First-principles data

r2SCAN+rVV10 gives the cesium rubidium indium iodide Cs2RbInI4 (P2/m, no. 10) a volume of 50 Å³ per atom.
rVV10 predicts that the zirconium tin sulfide ZrSnS4 (Cm, no. 8) has a volume of 24 Å³ per atom.
HISS gives monoclinic copper germanium sulphide (+1.6% uniaxial strain parallel to [001]) a volume of 19 Å³ per atom.
PBEsol predicts that the calcium magnesium hydride Ca2MgH6 (P-3m1, no. 164) has a volume of 10 Å³ per atom.
B3LYP predicts that CdTiWO6 (P312) has a volume of 12 Å³ per atom.
LDA gives the magnesium scandium zirconium carbide MgScZr2C (P4/mmm, no. 123) a volume of 18 Å³ per atom.
In experiments on TiPdGe (P-62m), the volume is 15.52 Å³/atom (293 K, diffraction). LDA gives the titanium palladium germanide TiPdGe (P6_3/mmc, no. 194) a volume of 15 Å³ per atom.
LDA gives intermetallic HfPdNiGa (F-43m, no. 216) a volume of 14 Å³ per atom.
r2SCAN predicts that the lanthanum yttrium oxide LaY3O6 (R3, no. 146) has a volume of 15 Å³ per atom.
In the lab, CuAsSe (Pbcn) shows a volume of 21.29 Å³/atom (diffraction). PBEsol gives CuAsSe (P-3m1, no. 164) a volume of 21 Å³ per atom.
HSE06 gives NiSc2SiO6 (R-3, no. 148) a volume of 10 Å³ per atom.
LDA predicts that ordered In0.5Al0.5Te (Cm, no. 8) has a volume of 29 Å³ per atom.
HISS+SOC predicts that L12 TiAl3 (Pm-3m) has a volume of 15 Å³ per atom.
HSE06 predicts that ordered CdS0.25Se0.75 (Pmn2_1, no. 31) (at a pressure of 3 GPa) has a volume of 27 Å³ per atom.
MACE-MPA-0 (machine-learned potential) predicts that the hafnium niobium nitride HfNb2N (P4/nmm, no. 129) has a volume of 15 Å³ per atom.
PBEsol gives ordered Cd0.2Zn0.8Se0.8Te0.2 (Imm2, no. 44) a volume of 24 Å³ per atom.
HSE06 gives ordered MnS0.8Se0.2 (Cm, no. 8) (remark: not the ground state) a volume of 24 Å³ per atom.
r2SCAN+SOC predicts that ordered PbCdS1.5Te0.5 (Pm, no. 6) has a volume of 30 Å³ per atom.
r2SCAN predicts that intermetallic LaHf2Ga2 (I4/mmm, no. 139) has a volume of 23 Å³ per atom.
PBEsol predicts that the barium calcium fluoride BaCa2F6 (Immm, no. 71) has a volume of 15 Å³ per atom.
LDA gives Ga3AsSb2 (P3m1) (at 8 GPa) a volume of 23 Å³ per atom.
r2SCAN+D3(BJ)-ATM predicts that intermetallic Ag2Rh5 (I4/mmm, no. 139) (+2% uniaxial strain parallel to [001]) has a volume of 15 Å³ per atom.
r2SCAN gives Ag2InGaSe4 (I-4) a volume of 26 Å³ per atom.
LDA predicts that intermetallic PdNiSn4 (P4/mmm, no. 123) (at a pressure of 2 GPa) has a volume of 20 Å³ per atom.